DFT results

Q: What does rVV10 give for LuSnPBr in R3m (-1.5% uniaxial strain along [0001])?
A: The average volume per atom is 27.8 A^3/atom.

Task: estimate the GGA-PBE result for SnGeO3 in C2/c.
Answer: average volume per atom 15.4 A^3/atom

Q: What does LDA give for Rb2Te in P63/mmc (at 1.5 GPa)?
A: The average volume per atom is 35.5 A^3/atom.

Q: What does revPBE give for B2 CoTi?
A: The average volume per atom is 13.6 A^3/atom.

Task: estimate the r²SCAN result for KAlSiO4 in P31c.
Answer: average volume per atom 14.4 A^3/atom
Experimentally, it has a volume of 14.32 Å³/atom (diffraction).

Task: estimate the MACE-MPA-0+D3(BJ) (machine-learned potential) result for tetragonal NbAsO5 in P4/nmm (under uniaxial strain of +1% in the [110] direction).
Answer: average volume per atom 13.5 A^3/atom

Task: estimate the PET-OMat-S (machine-learned potential) result for hexagonal HgCePd in P-62m.
Answer: average volume per atom 22.9 A^3/atom

Q: What does PBE+D3(BJ) give for O3-NiO2 (initial space group R-3m)?
A: The average volume per atom is 10.9 A^3/atom.

Q: What does GGA-PBE give for Cu2Si in P63/mmc (at 6 GPa)?
A: The average volume per atom is 12.2 A^3/atom.

Q: What does PBE+D3(BJ) give for hexagonal InAlS3 in P6_3/mmc?
A: The average volume per atom is 20.5 A^3/atom.

Task: estimate the PBE+D3(BJ) result for trigonal ordered Ta0.5Nb0.5S2 in P-3m1 (under uniaxial strain of +2.4% in the [1-100] direction).
Answer: average volume per atom 18.6 A^3/atom

Task: estimate the PET-OMat-S (machine-learned potential) result for hexagonal BaNbS3 in P6_3/mmc.
Answer: average volume per atom 24.3 A^3/atom

Q: What does LDA give for tetragonal ordered NiGa0.5Al0.5 in P4/mmm?
A: The average volume per atom is 11.4 A^3/atom.

Task: estimate the GGA-PBEsol result for tetragonal FeCo4 in I4/mmm (under uniaxial strain of +2% in the [100] direction).
Answer: average volume per atom 10.6 A^3/atom

Task: estimate the r²SCAN result for orthorhombic ordered W0.5Mo0.5N in Pmm2 (-2% (100) biaxial strain).
Answer: average volume per atom 9.9 A^3/atom

Q: What does r²SCAN give for rhombohedral MnFe2CoNi12 in R-3m?
A: The average volume per atom is 10.9 A^3/atom.

Task: estimate the GGA-PBEsol result for rhombohedral PbZnSTe in R3m.
Answer: average volume per atom 29.3 A^3/atom

Task: estimate the PET-OMat-S (machine-learned potential) result for orthorhombic BaCuFeAs2 in F222.
Answer: average volume per atom 21.1 A^3/atom

Task: estimate the PET-OMAD-S (machine-learned potential) result for hexagonal NbMoN2 in P6_3/mmc.
Answer: average volume per atom 10.2 A^3/atom

Q: What does PET-MAD-S 1.6 (machine-learned potential) give for cubic SrMg in Pm-3m (external pressure of 4 GPa)?
A: The average volume per atom is 31.6 A^3/atom.

Q: What does rigid-ion Morse (force field) give for tetragonal ordered ZrGe0.5Si0.5O4 in I-4 (+1.5% (110) biaxial strain)?
A: The average volume per atom is 10.4 A^3/atom.

Task: estimate the r²SCAN result for MgZn2-type ZrRu2.
Answer: average volume per atom 16.4 A^3/atom
Measurements on it find a volume of 16.23 Å³/atom (diffraction).

Q: What does GGA-PBE give for Al2PAs in Pm?
A: The average volume per atom is 22.2 A^3/atom.

Q: What does WC give for rock-salt AlSb in Fm-3m?
A: The average volume per atom is 23.1 A^3/atom.
Experimentally, AlSb (F-43m) has a volume of 28.86 Å³/atom (diffraction).